Benchmark for cubic Laves phase LaAl2 (Fd-3m)

Debye temperature
- calculated, r2SCAN: 375.5 K
- calculated, PBEsol: 370.6 K
- calculated, HISS: 385.9 K
- calculated, vdW-DF: 345.6 K
- calculated, SevenNet-0 (machine-learned potential): 210.6 K
- calculated, LDA: 373.1 K
- calculated, PBE: 366 K
- calculated, CHGNet 0.3.0 (machine-learned potential): 188.6 K
- calculated, PET-OMAD-S (machine-learned potential): 301.1 K
- calculated, vdW-DF-cx: 368.4 K
- calculated, SevenNet-l3i5 (machine-learned potential): 211.2 K
- calculated, PET-OMat-S (machine-learned potential): 368.2 K
- experiment: 374 K (cubic Laves)
- experiment: 352 K (calorimetric, low-temperature heat capacity)
- experiment: 331 K (calorimetric)

Melting point
- calculated, r2SCAN: 1627 K
- calculated, PBEsol: 1668 K
- experiment: 1678 K
- experiment: 1697 K
- experiment: 1695 K

Density
- calculated, r2SCAN: 4.76 g/cm³
- calculated, PBEsol: 4.892 g/cm³
- calculated, r²SCAN+rVV10: 4.8 g/cm³
- calculated, PBE: 4.74 g/cm³
- calculated, BEEF-vdW: 4.76 g/cm³
- experiment: 4.74 g/cm³ (X-ray density)

Superconducting temperature
- calculated, r2SCAN: 3.1 K
- calculated, r²SCAN, by McMillan's formula: 3.5 K
- calculated, anisotropic Eliashberg theory in PBEsol: 2.8 K
- calculated, isotropic Eliashberg theory in r²SCAN: 3.1 K
- calculated, anisotropic Eliashberg theory in r²SCAN: 3.2 K
- calculated, r²SCAN, by Allen and Dynes formula: 3.6 K
- calculated, isotropic Eliashberg theory in PBEsol: 2.8 K
- experiment: 3.24 K
- experiment: 3.23 K
- experiment: 3.3 K (approximate value)

Bulk modulus
- calculated, PBEsol: 71.61 GPa
- calculated, MS2: 72.1 GPa
- calculated, r2SCAN: 70 GPa
- calculated, SevenNet-0 (machine-learned potential): 65.6 GPa
- calculated, PBE0: 70.6 GPa
- calculated, PET-OMAD-S (machine-learned potential): 61.56 GPa
- calculated, PBE: 66.91 GPa
- calculated, vdW-DF: 57.26 GPa
- calculated, HSE06: 71 GPa
- calculated, LDA: 72.66 GPa
- calculated, HISS: 71.57 GPa
- calculated, SevenNet-l3i5 (machine-learned potential): 64.42 GPa
- calculated, LAK: 71.8 GPa
- calculated, vdW-DF2: 59.7 GPa
- experiment: 69 GPa

Formation energy
- calculated, SevenNet-0 (machine-learned potential): -0.516 eV/atom
- calculated, rVV10: -0.482 eV/atom
- calculated, r2SCAN: -0.542 eV/atom
- calculated, PBE: -0.501 eV/atom
- calculated, r²SCANh: -0.571 eV/atom
- calculated, HSE06: -0.574 eV/atom
- calculated, vdW-DF: -0.514 eV/atom
- calculated, PBEsol: -0.506 eV/atom
- calculated, PBE0: -0.594 eV/atom
- calculated, LAK: -0.55 eV/atom
- calculated, optB88-vdW: -0.524 eV/atom
- calculated, RPBE: -0.491 eV/atom
- calculated, r²SCAN+D4: -0.54 eV/atom
- calculated, PBE+D3: -0.502 eV/atom
- experiment: -36 kcal/mol, or -0.52 eV/atom (formation enthalpy, 298 K)
- experiment: -150.7 kJ/mol, or -0.5206 eV/atom (formation enthalpy)